Calculated properties

GeO<sub>6</sub>Si<sub>2</sub> (#21), +1% (001) biaxial strain by DFT (r2SCAN) => unit-cell edge length a 5.171 angstrom, b 9.114 angstrom, lattice parameter c 5.587 angstrom, D<sub>calc</sub> 2.835 g/cc, nearest-neighbor distance averaged over all atoms 1.625 angstrom, shortest Ge–X distance (X in the first shell) 1.729 angstrom
Ga<sub>2</sub>W (#194) by DFT (PBEsol) (remark: doubtful) => mean bond length between the Ga site and its 3 nearest neighbours 2.422 angstrom
SrZn<sub>2</sub> (#227) by DFT (PBE) => D<sub>calc</sub> 5.218 g/cc, nearest-neighbor distance averaged over all atoms 3.075 angstrom, unit-cell edge length a 8.223 angstrom, mean bond length between the Zn site and its 6 nearest neighbours 2.907 angstrom
GeSe, 2D sheet, uniaxial Δa/a<sub>0</sub> = +2.25% at fixed transverse dimensions, with a the shortest lattice vector by DFT (LDA) => calculated E<sub>g</sub> 0.94 eV
O<sub>4</sub>SiTi (#65), cell parameters taken from SnSiO<sub>4</sub> by DFT (LDA) => calculated direct gap E<sub>g</sub>,dir 0.902 eV
Al5P3As2 (R3m) by DFT (PBE) => hole conductivity effective mass (directional harmonic mean) 0.346 mₑ
C (Fd-3m) by AM05 => volume 5.6 Å³/atom [lab value: volume = 5.67 Å³/atom (diffraction)]
rock-salt ClLi, +0.8% (110) biaxial strain by HSE06@PBE => calculated direct gap E<sub>g</sub>,dir 7.770 eV [lab value: unstrained ClLi (Fm-3m): band gap = 9.33 eV]
AlSe<sub>2</sub>TaTe<sub>2</sub>, 2D sheet by HSEsol => calculated E<sub>g</sub> 0.00 eV
Ca<sub>2</sub>O<sub>6</sub>SiTi (#123), P4/mmm-type order, 67% pairs of dissimilar atoms by rigid-ion Morse (force field) => volume 10.5 Å³/atom [lab value: Ca2O6SiTi (Fm-3m): volume = 10.17 Å³/atom (diffraction)]
Cr<sub>3</sub>N<sub>4</sub>Ta<sub>3</sub> (#99) by PET-OMat-S (machine-learned potential) => lowest optical phonon frequency at Γ (imaginary shown as negative) 62.15 cm^-1
Al<sub>2</sub>GaInO<sub>6</sub> (#146) by DFT (PBE) => average electron effective mass 0.31 mₑ